First-principles data

PBEsol run on trigonal Mg₄Zn₂S₃Te₃ in P3m1, No. 156, with the lattice vectors of Cd₄Zn₂S₃Te₃ finished: hole mass (harmonic mean over directions) = 0.349 m_e, shear modulus (Hill average) = 18.45 GPa, Young's modulus (Hill average) = 48.13 GPa, elastic constant C11 = 73.29 GPa, elastic constant C12 = 28.68 GPa
AM05 run on BaIrSn in P4/nmm (remark: doubtful: it includes the strain energy of another functional's geometry) finished: energy of formation = -0.42 eV per atom
SevenNet-0 (machine-learned potential) run on trigonal HgMnSeTe in P3m1, No. 156 finished: shear modulus (Hill average) = 9.20 GPa, Young's modulus (Hill average) = 25.78 GPa, elastic constant C11 = 54.41 GPa, elastic constant C12 = 37.02 GPa, elastic constant C13 = 35.41 GPa, elastic constant C33 = 65.54 GPa
LAK run on tetragonal RbKZrCl₆ in I-4, No. 82 finished: energy of formation = -2.33 eV per atom
HISS run on tetragonal Ta₂Si in I4/mcm, No. 140 finished: calculated band gap = 0.00 eV [experimental value: band gap 0 eV (metallic, no gap)]
PBEsol run on trigonal Y₂Ag₄In₃ in P-3m1, No. 164 finished: volume = 20.8 Å³ per atom
HSE06+D3(BJ) run on monoclinic PdNb₂Se₆ in C2/m, No. 12, -0.5% biaxial strain parallel to (100) finished: calculated band gap = 0.00 eV
HSE06 run on trigonal Pb₂Bi₂Te₅ in P-3m1, No. 164 finished: calculated band gap = 0.00 eV
MACE-MPA-0 (machine-learned potential) run on orthorhombic Pd₄Mn₅ in Immm, No. 71 (remark: not the ground state) finished: volume = 15.0 Å³ per atom
PET-OMat-S (machine-learned potential) run on CuTi4Al5 in P4/mmm, +2.25% shear strain between [001] and [110] finished: energy relative to the unstrained cell = 2.686 meV/atom, shear stress = 2.446 GPa
TM run on cubic Pb₂ScBiO₆ in Fm-3m, No. 225 finished: energy of formation = -1.72 eV per atom
GW (G₀W₀@HSE06) run on CsAgO2 in Cmcm finished: calculated smallest direct gap = 4.204 eV
v2-sregTM run on orthorhombic Fe₃PdPtNi₇ in Pmmm, No. 47 finished: net moment = 1.20 μB per atom
LAK run on Cs2ScI5 in P4/mmm, -1.5% uniaxial strain along [001] (remark: doubtful) finished: hole mass (harmonic mean over directions) = 0.896 m_e
r²SCAN run on tetragonal ordered Mg₀.₂Zn₀.₈Se in I4/mmm, No. 139 finished: calculated band gap = 0.00 eV
BLYP run on monoclinic Sr₄BiBr₅ in C2/m, No. 12 finished: mean electron mass = 0.29 electron masses
MACE-MPA-0 (machine-learned potential) run on cubic In₂MnZnF₆ in Fm-3m, No. 225 finished: volume = 15.6 Å³ per atom
HSE06 run on CaNi2Ga in P63/mmc finished: energy of formation = -0.38 eV per atom
PBEsol run on monoclinic Na₂PuCl₆ in C2/m, No. 12 finished: mean distance from the Na site to its 5 nearest neighbours = 2.814 Å
PBEsol run on tetragonal ordered GaP₀.₂As₀.₄Sb₀.₄ in I-4m2, No. 119 finished: elastic constant C44 = 46.85 GPa, Poisson's ratio (Hill average) = 0.249, Vickers hardness (empirical estimate) = 5.705 GPa, longitudinal speed of sound in a polycrystal = 4.638 km/s, transverse speed of sound in a polycrystal = 2.680 km/s, elastic Debye temperature = 305.4 K
r2SCAN+D3(BJ) run on wurtzite CdSe in P6₃mc, No. 186 finished: shear modulus (Hill average) = 14.36 GPa, Young's modulus (Hill average) = 39.59 GPa, energy relative to the NiAs type structure = -103.4 meV/atom, Poisson's ratio (Hill average) = 0.378, longitudinal speed of sound in a polycrystal = 3.624 km/s [experimental value: shear modulus 15.3 GPa, Young's modulus 50 GPa, Poisson's ratio 0.38 (polycrystal, 295 K, from pulse-echo speeds of sound), longitudinal speed of sound 3.68 km/s (polycrystal, 295 K, ultrasonic pulse-echo)]
SevenNet-0 (machine-learned potential) run on BaPdLiGa in R3m finished: lowest optical phonon at the zone centre (negative if imaginary) = 55.32 cm⁻¹
r²SCAN run on monoclinic SnGe₄Si₇ in Cm, No. 8 (remark: doubtful) finished: mean electron mass = 0.41 electron masses
r²SCAN run on Sc2GeSe4 in Fd-3m finished: energy of formation = -1.40 eV per atom